According to PET-MAD-S 1.6+D3(BJ) (machine-learned potential), KNaTe in F-43m has a V/N of 37.9 Å^3/atom. Experimentally, KNaTe (Pnma) has a volume of 33.78 Å³/atom (diffraction).
According to PBEsol, the (11-20) face of Ag2GaSn in P-6m2 (thickness t = 9.7 Å) has an electron work function of 4.11 eV.
According to PBE, the (001) face of Sc2InN3 in Immm (thickness t = 19.4 Å) has an average nearest-neighbour interatomic distance of 2.200 Å, a distance between the top and bottom atomic planes of the slab of 17.82 Å and a shortest nearest-neighbor distance of 2.127 Å.
According to PBEsol, the (100) face of FeBiI in Pmn21 (thickness t = 9.3 Å) has an electron work function of 4.16 eV.
At the r²SCAN+D3(BJ) level, a 2D sheet of Mo3WS4Se4 in R3m (1 layer thick) shows a ΔHf of -0.78 eV per atom.
At the HSE03 level, a 2D sheet of ZrSn2Se6 in C2/m (1 layer thick) shows an ionization energy of 6.32 eV.
According to PBE, the (110) face of rock salt ZrC (thickness t = 8.3 Å) has a density of states N(E) averaged over approximately EF ± 0.2 eV of 0.456 states/eV per atom.
According to HSE06, a sheet of Ge3H (with Br for the outermost H) has a computed electronic band gap of 0.96 eV.
At the LDA level, Cd2PbO4 in Fd-3m shows an a-axis lattice constant of 9.265 Å, a crystallographic density Dx of 8.285 g/cm^3, an average nearest-neighbour interatomic distance of 2.140 Å and an avg. distance from Cd to its 6 NNs of 2.269 Å.
According to RPBE, a Cu_Ni center in Pt2PdNiSi4 in Pm (substituted fraction x = 1/4) has a density of states N(E) averaged over approximately EF ± 0.4 eV of 0.294 states/eV per atom.
According to LDA, a V_Bi^0 center in AgBiS2 in R-3m (28 atoms per supercell, pure elements as reference) has an energy of formation of 1.48 eV.
At the PBE level, In2BAs3 in P3m1 (under +3% of biaxial strain in the (0001) plane (on the ordered crystal's own axes)) shows a density of states N(E) averaged over approximately EF ± 0.4 eV of 0.087 states/eV per atom.
According to LDA, the (11-20) face of GaAl2As2Sb in P3m1 (thickness t = 8.3 Å) has an electron affinity (EA) of 4.38 eV.
At the r²SCAN level, BaSrZrTiO6 in F-43m (remark: doubtful) shows a directionally averaged hole effective mass (harmonic mean) of 1.242 m₀.
At the r²SCAN level, RuCuAl4 in R-3m shows a V/N of 16.3 Å^3/atom.
According to r²SCAN, Ta4NbMo3C6 in Pm has a computed electronic band gap of 0.00 eV.
At the PBE+D3(BJ) level, a 2D sheet of Sn3S4Se2 in C2/m (2 monolayers) shows a computed direct band gap of 0.885 eV.
According to PBEsol, a Zr_Nb center (8-fold site) in Nb2W2Mo in Cm (dopant: Zr, 16.7%) has a density of states N(E) averaged over approximately EF ± 0.4 eV of 0.640 states/eV per atom.
At the r²SCAN+D3(BJ)-ATM level, a neutral F vacancy in Rb3KH2F2 in I4/mmm (32-atom cell) shows a total spin moment ms of the cell of 1 Bohr magnetons and a maximum local spin moment of 0.017 Bohr magnetons.
According to HSE06, a 2D sheet of Al2TeSe (remark: doubtful) has an electron affinity (EA) of 3.51 eV.
At the r²SCAN level, the (100) face of BaIn4 in I4/mmm (thickness t = 7.4 Å) shows an electron work function of 3.88 eV.
According to PBEsol+D3(BJ), InGaSe2 in P-3m1 has a directionally averaged hole effective mass (harmonic mean) of 0.121 m₀.
At the PBE+D3(BJ) level, a 2D sheet of In2SeS in R3m (1 layer thick) shows an average nearest-neighbour interatomic distance of 2.599 Å, a thickness t measured between outermost atomic centres of 5.289 Å and an a-axis lattice constant of 3.948 Å.
According to PBEsol, the (010) face of TiGeO4 in Cmmm (thickness t = 9.6 Å) has an ionization energy of 7.48 eV.
According to r²SCAN, the (010) face of In4AlGaAs6 in Cm (thickness t = 6.3 Å) has a computed direct band gap of 0.999 eV.
At the PBE+D3 level, the (001) face of beta-Na3PS4 (thickness t = 13.8 Å) shows an electron affinity (EA) of 3.43 eV.
At the PBE level, LaMnSi in P4/nmm shows a density of states N(E) averaged over approximately EF ± 0.4 eV of 0.839 states/eV per atom, a spin polarisation of the electronic states near the Fermi level of -47.18 % and a maximum local spin moment of 1.831 Bohr magnetons. As measured, it has an ordered moment of 3.27 μB (powder, for Mn, 1.4 K, neutron diffraction).
According to PW91, bcc Fe in Im-3m has a density of states N(E) averaged over approximately EF ± 0.2 eV of 0.964 states/eV per atom, an average Fermi velocity of 4.037 10⁵ m/s, a spin polarisation of the electronic states near the Fermi level of 46.37 % and a maximum local spin moment of 2.212 Bohr magnetons. Measurements on it find an ordered moment of 2.175 μB (α, for Fe, 300 K, spin moment).
According to LDA, the (010) face of AuCdSn8 in C222 (thickness t = 5.9 Å) has a computed electronic band gap of 0.00 eV.
At the SCAN level, the (11-20) face of Mg2PBr in R3m (thickness t = 12.7 Å) shows a computed direct band gap of 1.389 eV.
At the PBEsol level, MgFeF4 in Cmmm shows a total magnetic moment per atom of 0.67 μB per atom.
According to PBEsol, Cl substituting for Se in HgZnSSe in P3m1 (1 in 9) has an a-axis lattice constant of 4.078 Å, a c of 6.759 Å, a ⟨dNN⟩ (dopant site, 4-fold coordination) of 2.775 Å and a relative change in mean atomic volume of 1.865 %.